Computed values

Compound	Space group	Case	Theory	Remark	Result	experiment
B₂FeMn	Pmn2₁, orthorhombic	-	DFT (PBE)	-	formation energy from the elements -0.45 eV atom⁻¹	-
ZrTiCr2N4	P4/mmm	1 + 1 superlattice	DFT (PBEsol)	-	net spin moment 0.67 μ_B/atom	-
Ga₂In₂PSb₃	Cmm2, orthorhombic	superlattice, 1/1 stacking	DFT (r2SCAN)	-	density of states within about 0.4 eV of the Fermi energy 0.028 states/eV per atom	-
WO2	-	sheet, two layers, turned 180°, O over W	DFT-LDA	-	E_vac − E_CBM 5.34 eV	-
C₂Ge₄Si₄SnZr	Pmm2, orthorhombic	superlattice, 1/1 stacking	TPSS	doubtful: it includes the strain energy of another functional's geometry	formation energy from the elements 0.22 eV atom⁻¹	-
indium monosulfide (InS)	-	atomically thin sheet, parallel-stacked bilayer, S on top of S	PBE+D3(BJ)	-	ionization potential (IP) 6.20 eV	-
CoPdSbAs	Pmm2	-	DFT (PBEsol)	-	density of states within about 0.4 eV of the Fermi energy 0.607 states/eV per atom	-
BiSbSe₂Te	-	atomically thin sheet, bilayer, 180° twist, Se on top of Se	MACE-MPA-0+D3(BJ) (machine-learned potential)	-	adhesion energy between the two layers 0.203 J/m2	-
platinum (Pt)	-	-	DFT (PBEsol)	-	Drude plasma energy ħω_p averaged over directions 8.523 eV; bulk resistivity × MFP, directional mean 3.559 10⁻¹⁶ Ω m²	plasma energy = 5.15 eV (Drude fit by eye to infrared optical constants)
As₂Cd₂Sr	P-3m1, trigonal	-	DFT (PBE)	-	average volume per atom 26.5 Å³ per atom	-
As₂GaSc	R3m, rhombohedral	-	PET-OMAD-S+D3(BJ) (machine-learned potential)	-	average volume per atom 24.4 Å³ per atom	-
AlCo₂W	P4/mmm, tetragonal	-	DFT (PBE)	-	formation energy from the elements -0.14 eV atom⁻¹	-
Ta2W2Se7S	Cm	1 + 1 superlattice	PBE+D3(BJ)	-	formation energy from the elements -0.72 eV atom⁻¹	-
TiSnO4	Cmmm	1 + 1 superlattice	RPBE	-	bulk elastic modulus 174 GPa	-
InAlO3	Cm	-	DFT (PBEsol)	doubtful	directionally averaged hole effective mass (harmonic mean) 3.864 m0	-
MgZnO2	P4/mmm	-	DFT-LDA	-	average volume per atom 9.2 Å³ per atom	-
PdAuSn4Bi4	P2221	2 + 2 superlattice	DFT (PBEsol)	-	formation energy from the elements -0.13 eV atom⁻¹	-
CdHg₂Mg₂Te₆Zn	Pmn2₁, orthorhombic	superlattice, 2/2 stacking	DFT (r2SCAN)	-	average volume per atom 33.7 Å³ per atom	-
BrCl₂CsSn	P4/mmm, tetragonal	-	LAK	-	average electron effective mass 0.13 m0	-
CHfNTi	P-6m2, hexagonal	superlattice, 2/2 stacking	MACE-MPA-0 (machine-learned potential)	-	Voigt–Reuss–Hill shear modulus 136.8 GPa; VRH-averaged elastic modulus E 344.4 GPa; c11 454.9 GPa; c12 141.4 GPa; c13 118.9 GPa; c33 472.2 GPa	-
BrIIn₂	Amm2, orthorhombic	superlattice, 3/3 stacking	DFT (PBEsol)	-	average electron effective mass 0.24 m0	-
gallium telluride (GaTe)	-	atomically thin sheet, double layer, 180° relative rotation, Te facing a hollow of the other layer	PBE+D3(BJ)	-	theoretical lowest direct band-gap energy E_dir 1.210 eV	-
Nb₂SSeTe₂	P3m1, trigonal	-	DFT (PBE)	doubtful	density of states within about 0.4 eV of the Fermi energy 0.760 states/eV per atom	-
MoSTe	-	atomically thin sheet, parallel-stacked bilayer, Te on top of Mo	PBE+D3(BJ)	doubtful	WF 5.88 eV	-